First-principles data

formula  space group  case  functional  calculated widest gap near the Fermi level [eV]  calculated gap between filled and empty levels [eV]  measured
Ge2SiN4  P21/m  neutral Ge-on-Si antisite (Ge_Si), 28-atom simulation cell  PBE+rVV10L  2.720  2.720  -
AlBAs2  R3m  neutral As vacancy (next to 1 Al and 3 B), 28-atom cell  DFT (LDA)  0.623  0.000  -
Sn4S5Se3  R3m  neutral S-on-Sn antisite (next to 3 S and 3 Se), 24-atom cell  DFT-r2SCAN  0.994  0.994  undoped SnS1.25Se0.75 (alloy, P-3m1): optical gap = 1.71 eV (300 K, piezoreflectance)
InCdScO4  Imma  neutral In-on-Sc antisite (In_Sc), 28-atom simulation cell  mBJ  3.566  3.566  -
ordered MoS0.75Te1.25  Pm  Se atom occupying a S lattice site (Se_S) (site 3 of 3), on 1 of 6 sublattice sites  DFT-HSE06  0.989  0.989  -
ZnGaInO4  Imma  neutral Zn-on-In antisite (Zn_In), 28-atom simulation cell  PBE+D3  1.528  0.000  undoped ZnGaInO4 (R-3m): band gap = 3.5 eV (single crystal)
ordered InP0.6As0.4  Cm  neutral As vacancy defect (Vac_As) (site 2 of 2), 30-atom simulation cell  DFT-PBEsol  0.263  0.000  InP0.6As0.4 (alloy, F-43m): band gap = 0.93 eV (film, 4 K, photoluminescence)
ZnNaAs  P4/nmm  -  mBJ  1.500  1.500  -